Experiment gives C4H5F3O3 (P-1) at ambient pressure a volume of 9.98 Å³/atom (100 K, diffraction). r2SCAN+D3(BJ) predicts that C4H5F3O3 (P-1) (at 4.5 GPa) has a V/N of 8 Å³ per atom. mBJ predicts that Hf2GeSiO8 (P-4m2, No. 115) (+1.5% biaxial strain in the (001) plane) has an electron band mass of 0.70 mₑ. Experimentally, unstrained BaZnO2 (P3121) has a volume of 17.00 Å³/atom (diffraction). DFT (PBEsol) predicts that barium zinc oxide (BaZnO2) (P3_121, No. 152) (-1.6% biaxial strain in the (10-10) plane) has a V/N of 16 Å³ per atom. hybrid DFT (HSE06) predicts that TaV2Ni6Hg3 (Cmmm) has a V/N of 14 Å³ per atom. DFT (PBEsol) gives Au8NbTi (P4/m, No. 83) a ΔEf of -0.2 eV atom⁻¹. PET-OMat-S (machine-learned potential) predicts that Al2NiPt (P4/mmm, No. 123) (P4/mmm order with 33% unlike pairs) has a relative energy vs. Fm-3m ordering of 19.19 meV/atom. SevenNet-l3i5 (machine-learned potential) predicts that VLiTe2 (P-6m2, No. 187) has a ΔEf of -0.5 eV atom⁻¹. rVV10 gives C6H12AgN2O8 (P-1, No. 2) (at 2 GPa) a V/N of 8 Å³ per atom. DFT (PBEsol) gives Zn7MgO8 (P3m1, No. 156) a calculated VBM–CBM gap of 1.0 eV. hybrid DFT (HSE06) gives AlRh3Gd2 (R-3m, No. 166) (at 7.5 GPa) a calculated VBM–CBM gap of 0.0 eV. rev-vdW-DF2 gives HNiSe2 (Pmn2_1, No. 31) an optical reflectivity at a wavelength of 589 nm of 48.53 %, a refractive index at 589 nm of 2.043, an absorption index k at 589 nm of 2.572, a refractive index at 193 nm of 1.866 and an absorption index k at 193 nm of 0.971. PET-OMat-S (machine-learned potential) predicts that Rh4YSi6 (I-42m, No. 121) has a V/N of 16 Å³ per atom. Measurements on Cu3Sn (Cmcm) find a band gap of 0 eV (metallic, no gap). hybrid DFT (HSE06) gives Cu3Sn (I4/mmm) a calculated VBM–CBM gap of 0.0 eV. SOGGA predicts that Al2SbBi (R-3m, No. 166) has a ΔEf of 0.1 eV atom⁻¹. optB86b-vdW gives MoTiW2S8 (P3m1, No. 156) a calculated VBM–CBM gap of 0.0 eV. DFT (r2SCAN) gives AlCr2LaO6 (R3, No. 146) (remark: not the ground state) a Hill-averaged shear modulus GH of 97.64 GPa, a polycrystalline Young's modulus (Hill) of 251.4 GPa, an elastic stiffness constant C11 of 344.9 GPa, an elastic stiffness constant C12 of 142.5 GPa, an elastic stiffness constant C13 of 124.5 GPa and an elastic stiffness constant C33 of 304.3 GPa.